Computed values

CdMnSSe [#156] (spins antiparallel between neighbouring (0001) planes) was studied in GGA-PBE, where its magnetization M equals 0.00 μ_B/atom.

Within PBE+D4, Na2CuF4 [#14] is found to have a magnetization M of 0.14 μ_B/atom.

KNaNiF4 [#42] ((001)-plane biaxial strain: -1.5%, cell clamped out of plane) was studied in GGA-PBE, where its magnetization M equals 0.00 μ_B/atom.

Within GGA-PBE, Fe3CoB2 [Fmm2] is found to have a magnetization M of 1.10 μ_B/atom.

Within GGA-PBEsol, MnPtNi2 [#25] is found to have a magnetization M of 1.24 μ_B/atom.

La3RuAl2O9 [#123] was studied in LAK (remark: doubtful), where its magnetization M equals 0.07 μ_B/atom.

Within GGA-PBE, CoRu3Si4 [#6] (+1.5% strain along [100], no Poisson relaxation) is found to have a magnetization M of 0.07 μ_B/atom.

Within r²SCAN, Na4Fe3O6 [#12] is found to have a magnetization M of 0.00 μ_B/atom.

In the lab, Fe0.25Co0.25Ni0.25Pt0.25 (alloy, Fm-3m) shows a saturation moment per atom of 1.464 μB (magnetization isotherm at 50 K). FeCoPtNi [#10] was studied in GGA-PBE, where its magnetization M equals 1.36 μ_B/atom.

Within WC, Co2Cu [#123] is found to have a magnetization M of 1.18 μ_B/atom.

Within LDA, Ir4CoCu4Al7 [#35] ((100)-plane biaxial strain: -2.25%, cell clamped out of plane) is found to have a magnetization M of 0.11 μ_B/atom.

Within GGA-PBEsol, RuCo3Si4 [#146] ((0001)-plane biaxial strain: +2%, cell clamped out of plane) is found to have a magnetization M of 0.11 μ_B/atom.

Within LDA+U, W2TiVO8 [#71] ((001)-plane biaxial strain: -2.4%) (remark: not the ground state) is found to have a magnetization M of 0.20 μ_B/atom.

NbFe6Sn6 [#191] was studied in vdW-DF-cx, where its magnetization M equals 1.03 μ_B/atom.

Within GGA-PBEsol, NbWCo4 [#216] (uniaxial [110] strain of -2.25%) is found to have a magnetization M of 0.10 μ_B/atom.

Within GGA-PBEsol, CoPtNi [#156] is found to have a magnetization M of 0.92 μ_B/atom.

Within PBEsol+U, alpha-CoSO4 (at a pressure of 4.5 GPa) is found to have a magnetization M of 0.50 μ_B/atom.

Within r²SCAN, KLa2VO6 [#12] is found to have a magnetization M of 0.00 μ_B/atom.

Within r²SCAN, BiMnVO6 [#102] is found to have a magnetization M of 0.37 μ_B/atom.

Within LDA, CoNiCu2 [P3m1] is found to have a magnetization M of 0.55 μ_B/atom.

CeC3O6H3 [#160] ((0001)-plane biaxial strain: -2%) was studied in GGA-PBEsol, where its magnetization M equals 0.08 μ_B/atom.

Within GGA-PBE, Fe7Co4Ni3 [P4/mmm] (+2% uniaxial strain along [001], other dimensions held) is found to have a magnetization M of 2.00 μ_B/atom.

Li4Fe4As3Bi [P4mm] was studied in GGA-PBE, where its magnetization M equals 0.12 μ_B/atom.

Within r²SCAN, Co5Ag2Cu [P3m1] is found to have a magnetization M of 1.13 μ_B/atom.